InAl3As4 [Cm], (010) surface, 8.2 Å film | HSE06@PBE | calculated band gap 1.8 eV
TiPtSe4 [P-3m1], Sc substituting for Ti, 1 in 4 | rev-vdW-DF2 (remark: doubtful: it includes the strain energy of another functional's geometry) | substitution energy E_sub -1.0 eV
InGaP2 [Pmn21], (100) surface, 8.0 Å film | PBEsol | EA 3.8 eV
LiCu2P2 [I4/mmm] | PBE | density of states within about 0.4 eV of the Fermi energy 0.203 states/eV per atom
Fe2Ni2Tl2TeS3 [#5] | PET-OMat-S (machine-learned potential) (remark: not the ground state) | arithmetic mean of the Voigt and Reuss shear moduli 11.77 GPa | E_VRH 32.34 GPa | max. Γ phonon freq. (computed cell) 333.0 1/cm | mixing energy relative to FeNiTlS2 and FeNiTlTe2 in the I-4m2 structure 2.340 meV per atom
(010)-oriented PdNiGe surface [#38], 16.6 Å thick film | PBE | mean nearest-neighbour (NN) spacing 2.407 Å | slab thickness between the outermost nuclei 15.31 Å | shortest nearest-neighbor distance 2.323 Å
(110)-oriented CsRbSnBr6 surface [#216], 7.9 Å thick film | PBE+D3(BJ) | EA 4.7 eV
(100)-oriented InGaN2 surface [#31], 8.5 Å thick film | HSE06@PBE | calculated lowest direct bandgap 1.667 eV [measured: In0.5Ga0.5N (alloy, wurtzite, P63mc): band gap 1.75 eV (film, 295 K, optical absorption)]